DFT results

Within revPBE, CsCu4Se3 [P4/mmm] is found to have a volume of 22.7 Å³ per atom.

Within WC, trigonal HfZr2Se6 [P-3m1, no. 164] is found to have a theoretical band gap of 0.00 eV.

8H-ZnS (under biaxial strain of -1.6% in the (0001) plane) was studied in Stillinger-Weber (force field), where its volume equals 19.5 Å³ per atom. In experiments on unstrained ZnS (8-layer polytype, P63mc), the volume is 19.71 Å³/atom (diffraction).

Within r²SCAN, Te-I is found to have a lowest optical phonon at the zone centre (negative if imaginary) of 82.14 cm⁻¹.

Within AM05, a two-dimensional crystal of NbWS4 (isotropic in-plane strain of +1.2%) is found to have a work function of 5.99 eV.

cubic Li2RhIn [F-43m, no. 216] was studied in r²SCAN, where its volume equals 15.4 Å³ per atom.

hexagonal Nb3Co3Ge2Si [P-62m, no. 189] was studied in PET-OMat-S (machine-learned potential) (remark: without LO-TO splitting), where its highest zone-center phonon frequency equals 369 cm⁻¹.

Within PET-MAD-S 1.6 (machine-learned potential), GaAl [Cm] (+6.75% shear strain between [001] and [010]) is found to have an energy relative to the unstrained cell of 3.407 meV/atom and a shear stress of 0.959 GPa.

tetragonal RhCu2Al [P4/mmm, no. 123] was studied in GGA-PBE, where its density equals 8.196 g/cm³, its mean distance to the nearest neighbour equals 2.561 Å, its lattice constant a equals 3.622 Å, its lattice constant c equals 3.969 Å and its mean distance from the Rh site to its 12 nearest neighbours equals 2.645 Å.

trigonal ordered Hf0.25Zr0.75N [P-3m1, no. 164] (external pressure of 12 GPa) was studied in GGA-PBEsol, where its change in volume equals -4.006 %.

Within GGA-PBEsol, tetragonal CaLa2S4 [I-42d, no. 122] (under biaxial strain of +1% in the (001) plane) is found to have a hole mass (harmonic mean over directions) of 0.804 m_e, an energy relative to the unstrained cell of 2.020 meV/atom and a mean in-plane stress, positive in tension of 1.420 GPa.

Sr2RuSnO6 [I4/m] (at 2.5 GPa) was studied in optB88-vdW, where its density of states within about 0.2 eV of the Fermi level equals 0.507 states/eV per atom, its spin polarisation near the Fermi level equals -99.73 % and its largest spin moment on one atom equals 1.375 μB.